Calculated properties

We ran r2SCAN on TiVInC (P-3m1) and found that its mean atomic volume is 14.1 A^3/atom. When CdMgZnS₃ (#9) is calculated with PBEsol, the mean atomic volume is 22.0 A^3/atom. When RbK₂Cu₃Cl₆ (#12) is calculated with r2SCAN, the mean atomic volume is 36.9 A^3/atom. We ran r2SCAN on NaBiZr2O6 (Imm2) and found that its mean atomic volume is 13.4 A^3/atom. When TaMo₄ (#166) is calculated with r2SCAN, the mean atomic volume is 16.0 A^3/atom. When CsGeTlCl6 (P312) is calculated with PBEsol, the mean atomic volume is 34.4 A^3/atom. When Pd2Al (Cmc21) is calculated with LDA, the mean atomic volume is 14.3 A^3/atom. We ran SevenNet-l3i5 (machine-learned potential) on Ca₂OBrI (#12) and found that its mean atomic volume is 29.3 A^3/atom. We ran PBEsol on NaRhS₂ (#164) and found that its mean atomic volume is 17.5 A^3/atom. When YAgSSe (#166) is calculated with r2SCAN+D3(BJ)-ATM, the mean atomic volume is 23.0 A^3/atom. When NbVO₅ (#31) (ε_biax = +0.8% in the (001) plane) is calculated with r2SCAN, the mean atomic volume is 13.2 A^3/atom. When CaNiCu₂ (#160) is calculated with HISS, the mean atomic volume is 17.8 A^3/atom. When ordered Zr₀.₅Ti₀.₅Se₁.₅Te₀.₅ (#156) is calculated with rVV10, the mean atomic volume is 25.8 A^3/atom. We ran AM05 on BaGa₄Si₃ (#123) and found that its mean atomic volume is 19.8 A^3/atom. When triiron tetraselenide (#227) (at p = 5 GPa) is calculated with HSE06 (remark: doubtful: the cell isn't fully relaxed), the mean atomic volume is 19.1 A^3/atom. Measurements on Fe3Se4 (C2/m) at ambient pressure find a volume of 17.70 Å³/atom (diffraction). When La₄NiPt₃Si₄ (#5) (at p = 0.5 GPa) is calculated with r2SCAN, the mean atomic volume is 21.7 A^3/atom. When Sc2HfTe4 (Cmmm) is calculated with r2SCAN, the mean atomic volume is 28.1 A^3/atom. When FrSr2F5 (I4/mmm) is calculated with r2SCAN, the mean atomic volume is 20.3 A^3/atom. We ran PET-OMat-S+D3(BJ) (machine-learned potential) on ordered InAs₀.₈₇₅Sb₀.₁₂₅ (#115) and found that its mean atomic volume is 29.4 A^3/atom. We ran PBEsol on ordered Mg₀.₅Cd₀.₅SnP₂ (#82) and found that its mean atomic volume is 24.9 A^3/atom. We ran HSE06 on Li₂BaS₂ (#139) and found that its mean atomic volume is 20.1 A^3/atom. We ran r2SCAN on TaPt₆Si₄ (#187) and found that its mean atomic volume is 15.1 A^3/atom. When Y2Hf2RuIr3 (I4mm) is calculated with HSEsol, the mean atomic volume is 18.0 A^3/atom. When Mg2BeZnS4 (R3m) is calculated with PBEsol, the mean atomic volume is 19.5 A^3/atom.